Simulation summary

Calculations on InGaPoSe₂ in Cc, monoclinic with LDA yield an electron effective mass of 0.12 m_e.

With r2SCAN, we obtain for Sc2InP in C2/m a lattice constant a of 6.322 Å, a lattice constant b of 3.649 Å, a lattice constant c of 7.900 Å, a density of 4.457 g/cm³, a mean distance to the nearest neighbour of 2.718 Å and a mean distance from P to its 6 nearest neighbours of 2.580 Å.

Calculations on CdInAlSe₃Te in P1, triclinic (+2.4% strain applied along the [100] axis) with r2SCAN yield an energy relative to the unstrained cell of 1.491 meV/atom and a uniaxial stress, positive in tension of 0.701 GPa.

With PBEsol on HSE06 bands+SOC, we obtain for CsScS₂ in R3̄m, rhombohedral an electron mobility at 300 K (mean over directions) of 45.87 cm²/(V s), an electron mobility at 300 K (in the basal plane) of 50.34 cm²/(V s) and an electron mobility at 300 K (along c) of 36.93 cm²/(V s).

Calculations on Sr₄Sb₂O in I4mm, tetragonal (+2% strain applied along the [001] axis) with TASK yield a theoretical smallest direct gap of 2.137 eV.

With LAK, we obtain for Cs2PbZnF6 in Fm-3m a hole mass (harmonic mean over directions) of 0.878 m_e.

Calculations on GaBP₂ in P4̄m2, tetragonal (under biaxial strain of -1.2% in the (110) plane) with WC yield a theoretical smallest direct gap of 0.501 eV.

Calculations on Ge₂Si₃C₃ in P3m1, trigonal with r2SCAN yield a density of states within about 0.2 eV of the Fermi level of 0.206 states/eV per atom.

Calculations on MgCuP in F4̄3m, cubic with r2SCAN yield a lowest optical phonon at the zone centre (negative if imaginary) of 120.6 cm⁻¹.

Calculations on tungsten trioxide in Pm3̄m, cubic (+3.6% biaxial strain parallel to (111), zero out-of-plane strain) with DD-PBE0 yield a theoretical smallest direct gap of 2.244 eV. As measured, unstrained WO3 (P21/c) has a smallest direct gap of 3.5 eV (direct optical gap, photoelectrochemical).

Calculations on Pt3Rh in Pm-3m (at 6 GPa) with vdW-DF-C09 yield a volume of 14.5 Å³/atom.

With SOGGA, we obtain for MgVO₃ in Cmcm, orthorhombic a magnetic moment of 0.20 μB/atom.

With HSE06, we obtain for Cs₂P₂SO₅ in Imm2, orthorhombic a highest zone-centre vibration of the computed cell of 1277 cm⁻¹.

With PBEsol, we obtain for Nb₂Ru₂CN₃ in P2/m, monoclinic a bulk modulus of 320 GPa.

Calculations on Ba₂AgN in R3m, rhombohedral with PET-MAD-S 1.6+D3(BJ) (machine-learned potential) yield a lowest optical phonon at the zone centre (negative if imaginary) of 41.92 cm⁻¹.

Calculations on ordered Hf₀.₅Zr₀.₅Cu in P4mm, tetragonal (using the HfZrAg₂ cell parameters) with HSE06 yield a density of states within about 0.2 eV of the Fermi level of 0.527 states/eV per atom and a mean Fermi velocity of 4.548 10⁵ m/s.

With LDA, we obtain for LuAlB2O6 in R-3 an electron effective mass of 1.35 m_e.

Calculations on hexagonal antiperovskite Ba₃NSb with PBEsol yield a volume of 31.7 Å³/atom.

With HSE06, we obtain for Ba₃Sb₂O₈ in R3̄m, rhombohedral (under biaxial strain of +2.4% in the (0001) plane) a volume of 18.2 Å³/atom.

With PBEsol, we obtain for NaTlSSe in I2₁2₁2₁, orthorhombic (remark: doubtful) a static dielectric constant of 11.4.

With HSEsol, we obtain for AgCuMgSiTe₄ in I4̄, tetragonal a theoretical smallest direct gap of 1.547 eV and a hole mass (harmonic mean over directions) of 0.284 m_e.

Calculations on Sc₂In₂Al₃N₇ in R3m, rhombohedral with optPBE-vdW yield an electron effective mass of 0.56 m_e.

Calculations on TaW2MoCo2 in Fmm2 with r²SCAN+rVV10 yield a formation energy of 0.01 eV/atom.

Calculations on L12 TaRh₃ (-2.4% strain applied along the [001] axis) with r2SCAN yield a volume of 14.3 Å³/atom. When unstrained TaRh3 (Pm-3m) is measured, the volume is 14.38 Å³/atom (diffraction).

With PBEsol, we obtain for TaNiCuAl in F4̄3m, cubic an elastic constant C44 of 94.22 GPa, a Poisson's ratio (Hill average) of 0.361, a longitudinal speed of sound in a polycrystal of 5.144 km/s, a transverse speed of sound in a polycrystal of 2.402 km/s and an elastic Debye temperature of 339.5 K.

Calculations on HfZrGa in P4/nmm, tetragonal with r²SCAN+SOC (remark: doubtful: it includes the strain energy of another functional's geometry) yield a formation energy of -0.43 eV/atom.

With RPA@r²SCAN, we obtain for MgAu₂Al in Fm3̄m, cubic a formation energy of -0.46 eV/atom.

With HISS, we obtain for LiY₂AuO₂Te₂ in P4̄m2, tetragonal (+0.8% strain applied along the [100] axis) (remark: without LO-TO splitting) a highest zone-center phonon of 486 cm-1.

Calculations on Zn₆HgS₆Se in R3m, rhombohedral with PBEsol (remark: without LO-TO splitting) yield a highest zone-center phonon of 335 cm-1.

Calculations on Ti₃Mo₂Pt in P4/mmm, tetragonal with PET-OMat-S (machine-learned potential) yield a volume of 15.8 Å³/atom.

Calculations on ordered BaHf₀.₅Zr₀.₅O₃ in Fm3̄m, cubic (under biaxial strain of -3% in the (001) plane) with HSE06 yield a theoretical band gap of 4.89 eV.

With PBEsol, we obtain for BaMg₂S₃ in P3̄m1, trigonal a static dielectric constant of 17.7.